{"formula": "O1-nickel dioxide", "sg": "P-3m1, No. 164", "case": "2D sheet, 1-layer", "xc": "PBE+D3(BJ)", "cleavage energy Ecl [J/m^2]": 0.3}
{"formula": "SnSiO4", "sg": "C2, No. 5", "xc": "PBE+D3(BJ)", "volume per atom [Å3/atom]": 17}
{"formula": "SnGeSeTe", "sg": "Pm, No. 6", "case": "2D sheet, 1-layer", "xc": "rev-vdW-DF2", "remark": "doubtful", "EA [eV]": 4.4}
{"formula": "MgZrRuIn", "sg": "P4mm, No. 99", "case": "(110) face, d_slab = 11.6 Å", "xc": "PBE", "vacuum work function [eV]": 4.1}
{"formula": "lead(II) bromide", "sg": "P4_2/mnm, No. 136", "xc": "PBE", "remark": "doubtful: it includes the strain energy of another functional's geometry", "E_f [eV per atom]": -1.0, "measured": "PbBr2 (Pnma): formation enthalpy -279 kJ/mol, or -0.963 eV per atom"}
{"formula": "NaGaTe2", "sg": "I4/mcm, No. 140", "xc": "PET-OMat-S (machine-learned potential)", "E_f [eV per atom]": -0.6}
{"formula": "Na2LiN3O6", "sg": "Imm2, No. 44", "case": "(010) face, d_slab = 10.3 Å", "xc": "PBEsol", "surface energy γ [J/m^2]": 0.2}
{"formula": "cobalt tetraboride", "sg": "Pnnm, No. 58", "xc": "PBEsol", "cell length a [Å]": 4.537, "lattice parameter b [Å]": 5.306, "unit-cell edge length c [Å]": 2.932, "mass per unit volume [g/cm³]": 4.807, "average nearest-neighbor distance [Å]": 1.770, "minimum nearest-neighbour distance [Å]": 1.712}